When NbBr5 (P-1) is measured, the volume is 30.28 Å³/atom (215 K, diffraction). According to DFT-LDA, NbBr₅ in P1̄ has a mean atomic volume of 27.9 A^3/atom.